Simulation summary

| Crystal | Symmetry | Case | Theory | Remark | Highest spin magnetic moment among all atomic sites [μB] | experiment |
|---|---|---|---|---|---|---|
| TiLaO₃ | P3̄m1 | under 2.5 GPa pressure | PBE | - | 0.883 | TiLaO3 (orthorhombic, Pnma) at ambient pressure: ordered moment 0.46 μB (for Ti) |
| Fe2Se3O9 | P63/m | -1.5% uniaxial strain along [0001] | LDA+U | not the ground state | 4.102 | - |
| V₃HfBa₄O₁₂ | Cmmm | - | PBE+U | - | 1.470 | - |
| cubic perovskite MnTlF₃ | - | +0.75% uniaxial deformation along [001] | r²SCANh | - | 4.612 | unstrained MnTlF3 (Pm-3m): ordered moment 4.9 μB (for Mn, neutron powder diffraction) |
| CrLiS₂ | P3̄m1 | - | PBEsol+U | not the ground state | 2.864 | ordered moment 2.26 μB (for Cr, powder neutron diffraction) |
| Cr2I2ClBr3 | - | sheet, +1% biaxial strain in its plane | PBEsol+U | - | 3.209 | - |
| Fe₄NiMgO₈ | R3m | -1.6% biaxial strain parallel to (0001) | LAK | not the ground state | 4.176 | - |
| Mn4Co3O8 | C2/m | - | r2SCAN | - | 4.450 | - |
| Sn₆NiPt₄Mg₄ | R3m | - | PBE | - | 0.000 | - |
| V₅Cs₂O₁₃ | I4mm | - | r2SCAN | - | 0.880 | - |
| MnSbPO₅ | C2/m | - | PBE+U | - | 4.670 | - |
| Cs2LiCoF6 | R-3m | +2% biaxial strain in the (0001) plane | r2SCAN | - | 3.117 | - |